Calculated properties

- MgZnSiO4 [Imma], Al substituting for Si, 1 in 8: PBEsol substitution energy 0.63 eV
- Cu1 Ga1 S1 Se1 [#24], S_Se^× center, 32-atom supercell, referenced to the pure elements: PBE+D3(BJ) (remark: doubtful: it includes the strain energy of another functional's geometry) defect formation energy -0.35 eV
- rock salt SrS [#225], H_i^× center, 32-atom supercell: HSE06@PBE (remark: doubtful) calculated largest energy gap near the Fermi level 1.496 eV [experimental value: undoped SrS (Fm-3m): band gap 4.1 eV]
- ordered Hf0.5Ti0.5NBr0.25Cl0.75 [#6]: LDA (remark: doubtful: it includes the strain energy of another functional's geometry) E_form -1.95 eV/atom
- Pt1 S4 Sn1 [#10], two-dimensional crystal, 4-layer: HSE06@PBE electron affinity 4.71 eV
- ordered InTe0.5Se0.5 [#160], two-dimensional crystal, 3-layer: optB86b-vdW (remark: doubtful) electron affinity 4.48 eV
- ordered In0.5Al0.5P0.75As0.25 [#8], V_In^× center (site 2 of 2), biaxially strained by +0.5% in the (001) plane (ordered-cell indices), supercell of 48 atoms, chemical potentials of the pure elements: PBEsol defect formation energy 4.27 eV
- ordered Zr0.5Ti0.5GeSi [#5]: PET-MAD-S 1.6 (machine-learned potential) volume per atom 16.3 Å3/atom